## La2Pd6B (P-3m1), (0001) surface, 21.2 Å film
GAM results
density of states within about 0.2 eV of the Fermi level: 0.422 states/eV per atom

## B11 TiAu (P4/nmm, #129), Ti-site As, substitution level 1/16
HSE06 results
density of states within about 0.4 eV of the Fermi level: 0.373 states/eV per atom

## LaPdSn2 (Cmcm, #63), (100) surface plane, 11.2-Å-thick slab
PBEsol results
work function: 3.79 eV

## Sr2Ta2O7 (C2/m), (110) surface, 16.7 Å film
HSE06 results
calculated band gap: 5.50 eV
experiment: bulk Sr2Ta2O7 (Cmcm): band gap = 4.6 eV

## SrIrSi (P4/nmm, #129), (100) surface plane, 12.2-Å-thick slab
PBEsol results
density of states within about 0.2 eV of the Fermi level: 0.643 states/eV per atom

## Pt3AuZn4 (P4/mmm)
r2SCAN results
density of states within about 0.4 eV of the Fermi level: 0.232 states/eV per atom

## Cr2ZnC (R-3m), (11-20) surface, 4.2 Å film
MACE-MPA-0 (machine-learned potential) results
surface energy: 2.37 J/m²

## SrCuRhSb2 (P4/nmm)
r2SCAN results
volume: 22.4 Å³ per atom

## Y2VIr3 (R-3m, #166), neutral Ir-site vacancy, 24-atom simulation cell
r2SCAN+SOC results
density of states within about 0.4 eV of the Fermi level: 0.595 states/eV per atom

## IrCu3 (R-3m, #166), (11-20) surface plane, 5.2-Å-thick slab
r2SCAN results
surface energy: 2.21 J/m²

## Sc3Ga4Ge2 (P-62m, #189), (10-10) surface plane, 17.8-Å-thick slab
HSE12 results
remark: doubtful: it includes the strain energy of another functional's geometry
surface energy: 0.96 J/m²

## MnSbSe2Br (Pnma), (010) surface, 7.9 Å film
HSE06 results
remark: not the ground state
calculated band gap: 2.22 eV

## Ba2Pd3AgSb4 (P-4m2, #115)
r2SCAN results
lattice constant a: 4.800 Å
lattice constant c: 10.89 Å

## CrGaAl2 (I4/mmm, #139), Cr-site Co, substitution level 1/8
r2SCAN+rVV10 results
density of states within about 0.4 eV of the Fermi level: 0.269 states/eV per atom
spin polarisation near the Fermi level: 5.10 %
net spin moment of the cell: 1.165 μB
largest spin moment on one atom: 2.940 μB

## tetragonal zircon BiVO4 (I41/amd), Co substituting for V, 1 in 6
AM05 results
remark: doubtful: the moment doesn't fit the electron count, so bands are partly filled on this k-mesh
net spin moment of the cell: 3.334 μB
largest spin moment on one atom: 1.981 μB

## Hf3ZrBi2P2 (P3m1)
PET-OMAD-S (machine-learned potential) results
energy of formation: -0.93 eV per atom

## PdNi4S8 (F-43m, #216), (001) surface plane, 14.2-Å-thick slab
r2SCAN results
surface energy: 0.42 J/m²

## LiBiZr2O6 (R3, #146), O-site F (site 2 of 2), x_F = 16.7%
r2SCAN results
calculated widest gap near the Fermi level: 2.292 eV
calculated gap between filled and empty levels: 0.000 eV

## AuAgBiSe3 (P21/m)
PBEsol results
remark: without LO-TO splitting
top optical phonon: 217 cm⁻¹

## La5Pt2 (C2/c, #15)
WC results
density of states within about 0.4 eV of the Fermi level: 1.201 states/eV per atom

## Mg2Al2Se5 (P-3m1), In substituting for Al, 1 in 8
r2SCAN+D3(BJ) results
lattice constant a: 3.879 Å
lattice constant c: 16.05 Å
mean distance from the doped site to its 4 nearest neighbours: 2.582 Å
change in volume per atom: 1.367 %

## Y5Sc3Sb8 (R-3m, #166), neutral antisite Sc on the Y sublattice (site 2 of 3), 32-atom simulation cell
r2SCAN results
mean outward shift of the defect site's first shell of neighbours: -0.077 Å
largest shift of a host atom: 0.077 Å

## LiCNS (Pnma), (010) surface, 3.6 Å film
vdW-DF3-opt2 results
electron affinity: 2.15 eV

## β-aluminum titanate (Cmcm, #63), Ti-site Mo, substitution level 1/6
r2SCAN results
remark: doubtful: differences from other cells or methods may come from unequal k-meshes, smearings or other settings
largest spin moment on one atom: 1.142 μB